Computed values

Crystal; Symmetry; Case; Method; Mean atomic volume [Å³ per atom]; lab value
FeLuO₆Sr₂; Fm3̄m; -; HSE; 12.7; -
2H-AsIn; -; -0.8% isotropic strain within the (101̄0) plane; HSE; 28.1; unstrained AsIn (F-43m): volume 27.79 Å³/atom (diffraction)